Simulation summary

CdI2-type ZrSe2; r2SCAN+D4; highest vibrational frequency at Γ including longitudinal-transverse optical splitting 263 cm^-1
tetragonal Ba2Cu3O4Cl2 (I4/mmm); revPBE+D3; spin moment per Cu atom 0.43 μ_B; vs measured: ordered moment = 0.61 μB (for Cu, the larger of two copper sites' nearly equal moments, at 5 K, by neutron diffraction, on a powder)
CsCl-type CsBr; r2SCAN0 (remark: without LO-TO splitting); highest optical phonon frequency at Γ 70 cm^-1; vs measured: highest zone-centre phonon = 76.39 cm⁻¹ (measured phonon dispersion)
hexagonal VSi2; RPBE; longitudinal elastic wave velocity 8.86 km/s; transverse sound speed cT 5.59 km/s; θD 779 K; vs measured: longitudinal speed of sound = 8.76 km/s (by ultrasonic measurement), transverse speed of sound = 5.535 km/s (ultrasonic), Debye temperature = 560 K (calorimetric)
Ca3ZrSi2O9 (P21/c); DFT (PBE) (remark: of the electrons alone, at long wavelengths); refr. index 1.82; birefringence 0.0312; vs measured: refractive index = 1.652 (baghdadite, single crystal, at 589 nm, least principal value, natural, about 11% Ti on Zr site)
MgCu2-type ZrV2; rev-vdW-DF2; net magnetization 0.00 μB/atom
kamiokite (Fe2Mo3O8); DFT (PBE); unit cell dimension a 5.813 Å; lattice parameter c 9.958 Å; vs measured: a = 5.773, c = 10.054 Å (diffraction)
Cr2O3 (R-3c); r2SCAN+U, harmonic (remark: with Born charges and ε∞ in PBEsol+U); highest vibrational frequency at Γ including longitudinal-transverse optical splitting 704 cm^-1
orthorhombic BaEu2ZnO5 (Pnma); r2SCAN meta-GGA; calculated electronic band gap 0.25 eV
orthorhombic Ag5SbS4 (Cmc21); r2SCAN meta-GGA; V/N 21.3 Å3/atom; vs measured: volume = 20.87 Å³/atom (diffraction)
tetragonal WOCl4 (I4); PBE+D3 (remark: D3 may have made this false; without LO-TO splitting); highest optical phonon frequency at Γ 791 cm^-1
tetragonal CsPb2Br5, structure from r2SCAN with the rVV10 vdW correction; HSE06 hybrid DFT; calculated electronic band gap 3.87 eV; vs measured: optical gap = 3.4 eV (tetragonal layered, single crystal, UV-vis absorption)